Formula & Symmetry & System & Functional & Remark & Computed direct band gap [eV] & experimental value \\
\hline
GaSrLi3Te4 & P-43m & - & DFT (r2SCAN) & - & 1.175 & - \\
PZT 50/50 & P4mm & under biaxial strain of -1.2% in the (001) plane & hybrid DFT (HSE06) & - & 3.639 & - \\
ordered Sn0.125Si0.875C & P3m1 & - & GFN1-xTB (tight binding) & - & 2.563 & - \\
CdZrO3 & R3c & -0.5% biaxial strain in the (10-10) plane & HSE06@PBE & - & 4.166 & - \\
ordered Mg0.5Zn0.5Te & R3m & -1.5% [11-20] uniaxial strain & GLLB-SC & - & 2.244 & - \\
tin carbide & P63mc & - & DFT-PBE & - & 0.658 & - \\
GaAlN2 & P3m1 & +0.5% biaxial strain in the (10-10) plane & HSE06@PBE & - & 3.829 & - \\
ordered Hf0.5Ti0.5O2 & I-4m2 & uniaxial strain ∥ [001]: +3%, transverse dimensions constant & GLLB-SC & - & 4.624 & - \\
silicon & - & - & HSE06@PBE & - & 3.289 & smallest direct gap = 3.4 eV (298 K, at Γ) \\
GaAlHgS4 & P2 & +3% shear, axes [010] and [100] & DFT-PBE & - & 1.978 & - \\
Li3VO4 & Pmn21 & - & HSEsol & - & 5.742 & optical gap = 3.87 eV (single crystal, UV-visible transmission edge) \\
selenium disulfide & C2 & under biaxial strain of -2% in the (010) plane & GW (G₀W₀@PBE) & - & 2.555 & - \\
Al2SiO5 & Pnma & cell parameters taken from Ga2SiO5 & rSCAN & - & 5.032 & unstrained Al2SiO5 (Pnma): band gap = 9.1 eV (single crystal, XPS valence edge plus core-level electron energy loss onset) \\
AlSc2N3 & I4/mmm & - & DFT-PBEsol & doubtful: the gap is so narrow that the bands may be crossed or inverted & 0.274 & - \\
BST50 & Fm-3m & +1.12% shear, axes [001] and [110] & HSE03 & - & 2.873 & BaSrTi2O6 (alloy, Pm-3m): smallest direct gap = 3.96 eV (film, optical transmittance) \\
NbLi4KO5 & P-1 & under biaxial strain of +1.5% in the (001) plane & optB88-vdW & - & 4.069 & - \\